Computed values

| crystal | symmetry | case | theory | V/N [Å3/atom] | measured |
|---|---|---|---|---|---|
| Li$_2$MgZnBi$_2$ | P-4m2 | - | DFT-HSE06 | 24.6 | - |
| TiTaCu | P4/nmm | at 9 GPa | DFT-r2SCAN | 14.7 | - |
| rubidium indium bismuth iodide Rb2InBiI6 | No. 146 | at 4 GPa | DFT-PBEsol | 36.7 | - |
| antifluorite K$_2$S | - | - | mBEEF | 34.3 | volume 33.65 Å³/atom (diffraction) |
| InAl$_3$SbAs$_3$ | P3m1 | - | DFT-r2SCAN | 25.8 | - |
| Ga$_2$AlPAs$_2$ | P3m1 | at 8 GPa | DFT-r2SCAN | 20.2 | - |
| ZnCd$_3$Te$_4$ | R3m | - | DFT-r2SCAN | 33.6 | - |
| Ga$_3$AlP$_2$Sb$_2$ | P3m1 | -1% uniaxial strain along [11-20] | DFT-PBEsol | 24.2 | - |
| TiAl3-type Pd3In | I4/mmm | +2.25% uniaxial strain along [110] | optB88-vdW | 16.5 | - |
| MnFePtGa | F-43m | - | TM | 12.9 | - |
| Li3SbO4 | P-43n | - | DFT-HSE06 | 11.0 | Li3SbO4 (P2/c): volume 9.49 Å³/atom (293 K, diffraction) |
| Li$_2$ScMnSe$_4$ | P2/m | - | DFT-HSE06 | 19.8 | - |
| V6AlGa | Pm-3 | - | MACE-MPA-0 (machine-learned potential) | 13.7 | - |
| Mg$_2$Sn$_2$Se$_3$Te | Cm | - | DFT-PBEsol | 24.8 | - |
| LaLuS2 | R-3m | - | r2SCAN+rVV10 | 22.0 | - |
| SrHfPd$_2$ | P4/mmm | - | OFR2 | 21.2 | - |
| MgHfPtZn | F-43m | +1.5% biaxial strain in the (001) plane | TM | 16.7 | - |
| Ti$_2$Rh$_2$BiAs | P-4m2 | - | DFT-HSE06 | 18.1 | - |
| VNi2Ga | P4/mmm | - | vdW-DF-C09 | 11.7 | VNi2Ga (Fm-3m): volume 12.23 Å³/atom (diffraction) |
| Rh$_8$CuAu | P4/m | - | rMS-RPBEl | 13.8 | - |
| PtAl | Pnma | - | rMS-RPBEl | 15.2 | - |
| ScInGa$_2$N$_4$ | P3m1 | - | DFT (LDA) | 12.8 | - |
| AgGaTe2 | I-42d | -1.5% uniaxial strain along [110] | DFT-r2SCAN | 30.5 | unstrained AgGaTe2 (I-42d): volume 29.51 Å³/atom (diffraction) |
| hcp Au | P63/mmc | - | DFT (LDA) | 16.9 | volume 17.77 Å³/atom (diffraction) |
| Ga$_2$SeS | P3m1 | - | DFT (LDA) | 22.1 | - |
| In$_2$AlP$_2$As | I-4m2 | +0.8% biaxial strain in the (001) plane | DFT (LDA) | 24.3 | - |
| AuZnGaSe3 | Cm | - | DFT-r2SCAN | 23.9 | - |
| SeO$_2$ | Pmc2$_1$ | +2% uniaxial strain along [010] | HSE06+D3 | 15.0 | unstrained SeO2 (P42/mbc): volume 14.58 Å³/atom (139 K, diffraction) |
| ZnHg$_3$Se$_4$ | R3m | - | DFT-PBEsol | 27.2 | - |
| MgAl$_2$Se$_4$ | P-42m | - | r2SCAN+D4 | 24.9 | - |
| Hf$_3$NbC$_4$ | P4/mmm | - | SCAN | 12.0 | - |
| TiRuPdPt | Pmmm | - | AM05 | 14.2 | - |